Simulation summary

We ran HSE06+D3(BJ) on MoSSe in Cm (+2.25% biaxial strain in the (100) plane, other dimensions held) and found that its calculated energy band gap is 1.07 eV. Experiment gives MoSSe (P3m1) an optical gap of 1.78 eV (film, 1 layer, 0 K, photoluminescence of the neutral exciton).

We ran HSE06 hybrid DFT on ordered Pd4Sn0.5Ge0.5 in C2/m and found that its calculated energy band gap is 0.00 eV.

We ran HSE06 hybrid DFT on YNi2SiP in I4mm and found that its calculated energy band gap is 0.00 eV.

When Sr4Ag in Pm-3m is calculated with r2SCAN meta-GGA, the calculated energy band gap is 0.00 eV.

We ran HSE06 hybrid DFT on Ti4Pt4SnSi3 in I-42m and found that its calculated energy band gap is 1.61 eV.

When GaAl3SbAs3 in R3m is calculated with evGW0@PBEsol, the calculated energy band gap is 1.10 eV.

We ran r2SCAN+SOC on V6C3N in R3 (on the lattice of Ta6C3N) and found that its calculated energy band gap is 0.00 eV.

We ran HSE06 hybrid DFT on Mn3Co4Sn in I4/mmm and found that its calculated energy band gap is 0.00 eV.

We ran HSE12s on RhPSe in P213 (under an applied pressure of 10 GPa) and found that its calculated energy band gap is 2.01 eV.

When Li2MgSiSe3S in P1 (on the lattice of Li2MgGeSe3S) is calculated with HSE06 hybrid DFT, the calculated energy band gap is 4.00 eV.

We ran HSE06 hybrid DFT on Sr2LuWO6 in C2/m (+2.25% shear, axes [100] and [010]) and found that its calculated energy band gap is 0.00 eV.

We ran HISS on LaIrGa3 in Fmm2 and found that its calculated energy band gap is 0.00 eV.

When ZrRu3B in Pm-3m is calculated with mBEEF, the calculated energy band gap is 0.00 eV.

When CdInGaTe2S2 in P1 (same cell size and shape as ZnInGaTe2S2) is calculated with PBE0, the calculated energy band gap is 2.52 eV.

We ran DFT (PBEsol) on YScCu2Te4 in P2/m and found that its calculated energy band gap is 0.00 eV.

We ran HISS on AgCuIn2Se4 in I-4 (+1.5% shear, axes [001] and [100]) and found that its calculated energy band gap is 1.33 eV. When AgCuIn2Se4 (alloy, I-42d) is measured, the band gap is 1.14 eV (film, optical absorption).

When TaNb2Ti2N5 in P3m1 (same cell size and shape as TaNb2V2N5) is calculated with HSE06 hybrid DFT, the calculated energy band gap is 0.00 eV.

When ScCuSe2 in R-3m is calculated with HISS, the calculated energy band gap is 2.44 eV.

We ran r2SCAN meta-GGA on Co2RuSi2 in Fmmm and found that its calculated energy band gap is 0.00 eV.

When lithium aluminum disulfide (LiAlS2) in P-3m1 is calculated with r2SCAN+D3(BJ), the calculated energy band gap is 3.26 eV.

When K4Au4SeS3 in Pm is calculated with evGW0@r2SCAN, the calculated energy band gap is 3.56 eV.

When ordered NiTe0.25S0.75 in Pm (+0.75% axial strain in the [100] direction) is calculated with rVV10, the calculated energy band gap is 0.00 eV.

When Mg6AuAg in I4/mmm is calculated with MN12-L, the calculated energy band gap is 0.00 eV.

When MnRu2Bi in Fm-3m is calculated with HSE06 hybrid DFT, the calculated energy band gap is 0.00 eV.